Task: estimate the r2SCAN+D3(BJ)-ATM result for monoclinic SrNa2Br4 (C2/m, monoclinic).
Answer: volume per atom 32 Å³ per atom

Q: What does PET-MAD-S 1.6+D3(BJ) (machine-learned potential) give for trigonal AlGa2As3 (P3m1, trigonal)?
A: The volume per atom is 22 Å³ per atom.

Task: estimate the GGA-PBEsol result for orthorhombic BiK2Cs (Immm, orthorhombic).
Answer: volume per atom 41 Å³ per atom

Task: estimate the r²SCAN result for tetragonal BiCsF4 (P4/mmm, tetragonal).
Answer: volume per atom 19 Å³ per atom

Task: estimate the GGA-PBEsol result for orthorhombic ordered W1.5Mo3.5Ta (Immm, orthorhombic).
Answer: volume per atom 16 Å³ per atom

Task: estimate the MS-PBEl result for monoclinic Ta2Se5 (C2/m, monoclinic).
Answer: volume per atom 36 Å³ per atom

Task: estimate the rVV10 result for 1T-TaSe2.
Answer: volume per atom 23 Å³ per atom
As measured, TaSe2 (P63/mmc) has a volume of 21.58 Å³/atom (diffraction).

Task: estimate the SevenNet-l3i5 (machine-learned potential) result for Li5HBr3F (Cm).
Answer: volume per atom 20 Å³ per atom

Q: What does GGA-PBEsol give for tetragonal ScZn2LiSe4 (I-42m, tetragonal) (at 1.5 GPa)?
A: The volume per atom is 23 Å³ per atom.

Q: What does r²SCAN give for orthorhombic Ti4CN3 (Pmmm, orthorhombic)?
A: The volume per atom is 10 Å³ per atom.

Task: estimate the PET-OMAD-S (machine-learned potential) result for hexagonal TaSi (P-6m2, hexagonal).
Answer: volume per atom 16 Å³ per atom

Q: What does GGA-PBEsol give for Be3ZnTe4 (P-43m)?
A: The volume per atom is 23 Å³ per atom.

Q: What does GGA-PBEsol give for tetragonal AlRu3Ti4 (P4/mmm, tetragonal)?
A: The volume per atom is 14 Å³ per atom.

Q: What does MACE-MPA-0 (machine-learned potential) give for AlB3As4 (R3m)?
A: The volume per atom is 16 Å³ per atom.

Task: estimate the DFT-LDA result for tetragonal Ga2Pb3O6 (I4/mmm, tetragonal).
Answer: volume per atom 14 Å³ per atom

Q: What does BLYP give for BiAgCs2Br6 double perovskite (at 2 GPa)?
A: The volume per atom is 37 Å³ per atom.